At the LAK level, O₂Si (space group P6₂22) shows an enthalpy of formation of -3.06 eV/atom. When O2Si (alpha quartz, P3121) is measured, the formation enthalpy is -910.94 kJ/mol.
At the PBE level, C₆FeV₉ (space group I4/m) shows an enthalpy of formation of -0.33 eV/atom.
At the PBEsol level, IrMoO₅ (space group Pmma) shows an enthalpy of formation of -1.40 eV/atom.
At the PBE+U level, AgCrCu₂O₄ (space group C2/c) shows an enthalpy of formation of -1.08 eV/atom.
According to MACE-MPA-0 (machine-learned potential), MgHfO3 (space group Cmce) has an enthalpy of formation of -3.29 eV/atom.
At the SevenNet-l3i5 (machine-learned potential) level, FeMn₆Ni (space group Pm-3) shows an enthalpy of formation of -0.02 eV/atom.
At the LDA level, O₆Pb₂SnTa (space group Fm-3m) (remark: doubtful: it includes the strain energy of another functional's geometry) shows an enthalpy of formation of -2.03 eV/atom.
According to PBEsol, Ag₂CPb₂Te (space group P-6m2) has an enthalpy of formation of 0.78 eV/atom.
According to PET-MAD-S 1.6 (machine-learned potential), BClHfN₂ (space group I-4m2) has an enthalpy of formation of -1.38 eV/atom.
According to MACE-MPA-0 (machine-learned potential), CaHfO₆PbTi (space group P-42₁m) has an enthalpy of formation of -2.98 eV/atom.
According to PBEsol, SrPbHf2O6 (space group P4/mmm) (remark: doubtful: it includes the strain energy of another functional's geometry) has an enthalpy of formation of -3.05 eV/atom.
According to PET-OMAD-S (machine-learned potential), Li2PdBr4 (space group P4/mmm) has an enthalpy of formation of -1.02 eV/atom.
At the LDA level, GaN₂Sc (space group R-3m) (remark: doubtful: it includes the strain energy of another functional's geometry) shows an enthalpy of formation of -1.52 eV/atom.
At the SevenNet-0 (machine-learned potential) level, WMo3C4 (space group Pmm2) shows an enthalpy of formation of -0.09 eV/atom.
At the SCAN level, In2GaPAs2 (space group Cm) (remark: doubtful: it includes the strain energy of another functional's geometry) shows an enthalpy of formation of -0.35 eV/atom.
At the r2SCAN level, FeB-type HfSi (space group Pnma) (remark: doubtful: it includes the strain energy of another functional's geometry) shows an enthalpy of formation of -0.85 eV/atom. As measured, it has a formation enthalpy of -34 kcal/mol (298 K, listed as formation energy).
At the PBE level, B₄Cr₄Y (space group Ccce) shows an enthalpy of formation of -0.21 eV/atom.
At the r2SCAN level, BeTe₃ (space group P-42₁m) (remark: doubtful: it includes the strain energy of another functional's geometry) shows an enthalpy of formation of 0.20 eV/atom.
At the rev-vdW-DF2 level, SSe₃W₂ (space group Cm) shows an enthalpy of formation of -0.65 eV/atom.
At the PET-OMat-S (machine-learned potential) level, CoP (space group P6₃/mmc) shows an enthalpy of formation of -0.51 eV/atom. Experiment gives CoP (Pnma) a formation enthalpy of -146 kJ/mol (298 K).
According to LAK, AlSe₃V (space group R32) (remark: doubtful: it includes the strain energy of another functional's geometry) has an enthalpy of formation of -0.80 eV/atom.
According to PBE, M-YTaO4 (space group C2/c) has an enthalpy of formation of -3.32 eV/atom. In the lab, YTaO4 (C2/c) shows a formation enthalpy of -2067 kJ/mol (powder, 298 K, oxide melt solution calorimetry).
At the PBEsol level, CdO₄Zn₃ (space group P3m1) (remark: doubtful: it includes the strain energy of another functional's geometry) shows an enthalpy of formation of -1.30 eV/atom.
At the PBEsol level, Cu₅Mo (space group P6₃22) (remark: doubtful: it includes the strain energy of another functional's geometry) shows an enthalpy of formation of 0.29 eV/atom.
At the LDA level, MoTe₄W (space group P-6m2) shows an enthalpy of formation of -0.22 eV/atom.
At the PET-MAD-S 1.6 (machine-learned potential) level, C₅Pb (space group P3m1) shows an enthalpy of formation of 1.42 eV/atom.
According to PBE, AgKO (space group R3m) has an enthalpy of formation of -0.44 eV/atom.
According to PBEsol, N₂NbTi (space group Pmm2) has an enthalpy of formation of -1.48 eV/atom.
At the rSCAN level, C₂SiTi (space group P3m1) (remark: doubtful: it includes the strain energy of another functional's geometry) shows an enthalpy of formation of -0.27 eV/atom.
At the PET-OMAD-S (machine-learned potential) level, Ba₂BrCl₅Cs₂ (space group Cmmm) shows an enthalpy of formation of -2.26 eV/atom.
According to PBE+D3(BJ), TaPtTe4 (space group C2/m) has an enthalpy of formation of -0.20 eV/atom.
At the PBEsol level, Au3InSn (space group P2/m) shows an enthalpy of formation of -0.14 eV/atom.